Q: What does SevenNet-l3i5 (machine-learned potential) give for rock-salt magnesium selenide?
A: The atomic volume is 20.9 Å³/atom.

Q: What does PET-OMat-S (machine-learned potential) give for Mg2HgSSe2 in I-4m2, #119?
A: The atomic volume is 26.8 Å³/atom.

Measurements on unstrained Rb (Im-3m) find a volume of 88.37 Å³/atom (77 K, diffraction).
Q: What does SevenNet-0 (machine-learned potential) give for bcc rubidium ((001) in-plane biaxial strain of +0.8%) (remark: doubtful: the cell may not be fully relaxed)?
A: The atomic volume is 103.6 Å³/atom.

Q: What does PET-MAD-S 1.6+D3(BJ) (machine-learned potential) give for lithium hexafluoroarsenate (LiAsF6) in R-3, #148?
A: The atomic volume is 11.1 Å³/atom.

Q: What does PET-OMAD-S+D3(BJ) (machine-learned potential) give for zinc-blende beryllium selenide (uniaxially strained by +1.5% along [111])?
A: The atomic volume is 16.5 Å³/atom.

Task: estimate the PET-OMat-S (machine-learned potential) result for ilmenite-type MgSnO3 in R-3.
Answer: atomic volume 11.7 Å³/atom

Task: estimate the DFT-PBEsol result for KLi2Sb in Fm-3m, #225.
Answer: atomic volume 22.6 Å³/atom

Experiment gives unstrained Ga (Cmce) a volume of 19.47 Å³/atom (diffraction).
Q: What does DFT-r2SCAN give for gallium (Ga) in Cmce, #64 (uniaxially strained by +1% along [100])?
A: The atomic volume is 19.2 Å³/atom.

Task: estimate the DFT-PBEsol result for BeZnSeTe in R3m, #160 (uniaxially strained by +1% along [0001]).
Answer: atomic volume 22.3 Å³/atom

Q: What does vdW-DF2 give for Ga3P2As in P3m1, #156?
A: The atomic volume is 23.8 Å³/atom.

In the lab, Pd3Sn (Pm-3m) shows a volume of 15.71 Å³/atom (diffraction).
Task: estimate the DFT-PBEsol result for L12 Pd3Sn in Pm-3m.
Answer: atomic volume 15.7 Å³/atom

When VB2 (P6/mmm) is measured, the volume is 7.93 Å³/atom (295 K, diffraction).
Q: What does DFT-r2SCAN give for AlB2-type vanadium diboride?
A: The atomic volume is 7.8 Å³/atom.

Task: estimate the DFT (LDA) result for Pb2CdS2Se in P-3m1, #164.
Answer: atomic volume 23.7 Å³/atom

Experimentally, TiPt (Pm-3m) has a volume of 16.26 Å³/atom (diffraction).
Q: What does PET-OMAD-S (machine-learned potential) give for B19 TiPt?
A: The atomic volume is 15.1 Å³/atom.

As measured, Mo (Im-3m) at ambient pressure has a volume of 15.57 Å³/atom (diffraction).
Task: estimate the DFT-r2SCAN result for Mo in Im-3m (at 10 GPa).
Answer: atomic volume 15.1 Å³/atom

As measured, WC (P-6m2) has a volume of 10.38 Å³/atom (diffraction).
Q: What does DFT-PBE give for hexagonal tungsten carbide?
A: The atomic volume is 10.6 Å³/atom.